Computed values

GaAs (No. 36) was studied in r2SCAN, where its volume equals 22.7 Å³/atom. As measured, GaAs (F-43m) has a volume of 22.59 Å³/atom (diffraction).
Within HSE06, ZnCaTeO5 (No. 15) is found to have a mean distance from Ca to its 7 nearest neighbours of 2.486 Å.
AuNi (No. 129) (under 6 GPa pressure) was studied in r2SCAN+rVV10, where its volume equals 13.4 Å³/atom.
Within SevenNet-0 (machine-learned potential), W3Nb (Pmm2) is found to have a formation energy of -0.13 eV/atom.
Within PBEsol+DMFT, ZnRuBa2O6 (No. 225) ([111] axis strained by +2%, remaining dimensions unchanged) (remark: not the ground state) is found to have a largest lasting moment of a d shell in the paramagnet of 1.373 μB, a largest instantaneous moment of a d shell of 2.076 μB and a mass enhancement of the quasiparticles of 2.067.
SnTiTe4 (No. 17) was studied in PBEsol, where its formation energy equals -0.32 eV/atom.
Within LDA, CdZn4Se4Te (R3m) (at 2 GPa) is found to have a volume of 23.2 Å³/atom.
Pd2YBaP2 (No. 164) was studied in PBEsol, where its formation energy equals -1.19 eV/atom.